First-principles data

Within MACE-MPA-0 (machine-learned potential), Ni2Cu3 (C2/m, #12) (remark: without LO-TO splitting) is found to have a highest optical phonon frequency at Γ of 240 1/cm.
Within PBE+D3, Ba3CdF8 (Pm-3m, #221) (remark: without LO-TO splitting) is found to have a highest optical phonon frequency at Γ of 338 1/cm.
rock-salt ZrN (Fm-3m, #225) (-0.75% (001) biaxial strain) was studied in GGA-PBE (remark: without LO-TO splitting), where its highest optical phonon frequency at Γ equals 497 1/cm.
CdHgSnS4 (I-4) was studied in GGA-PBE (remark: without LO-TO splitting), where its highest optical phonon frequency at Γ equals 316 1/cm.
Within MACE-MPA-0 (machine-learned potential), ordered Sn0.25Ge0.75 (P-6m2, #187) (remark: without LO-TO splitting) is found to have a highest optical phonon frequency at Γ of 251 1/cm.
CoF2 (P42/mnm, #136) was studied in GGA-PBE (remark: not the ground state; without LO-TO splitting), where its highest optical phonon frequency at Γ equals 450 1/cm.
Ga3ScO6 (R3, #146) was studied in MACE-MPA-0 (machine-learned potential) (remark: without LO-TO splitting), where its highest optical phonon frequency at Γ equals 637 1/cm.
HfTi2N3 (P-3m1, #164) was studied in PET-OMat-S (machine-learned potential) (remark: without LO-TO splitting), where its highest optical phonon frequency at Γ equals 543 1/cm.
Within GGA-PBEsol, ScBi2FeO6 (R3, #146) (under uniaxial strain of -0.75% in the [0001] direction) (remark: not the ground state; without LO-TO splitting) is found to have a highest optical phonon frequency at Γ of 635 1/cm.
Within PET-OMAD-S (machine-learned potential), wurtzite ZnSe (+2.4% (10-10) biaxial strain) (remark: without LO-TO splitting) is found to have a highest optical phonon frequency at Γ of 202 1/cm. As measured, unstrained ZnSe (zinc blende, F-43m) has a highest zone-centre phonon of 205 cm⁻¹ (powder, 300 K, Raman scattering).
Within rigid-ion Morse (force field), BCT-ZnO (remark: without LO-TO splitting) is found to have a highest optical phonon frequency at Γ of 723 1/cm. Experiment gives ZnO (P63mc) a highest zone-centre phonon of 551.7 cm⁻¹ (single crystal, 10 K, inelastic neutron scattering).
Ga3NPAs (Cm, #8) was studied in MACE-MPA-0 (machine-learned potential) (remark: without LO-TO splitting), where its highest optical phonon frequency at Γ equals 428 1/cm.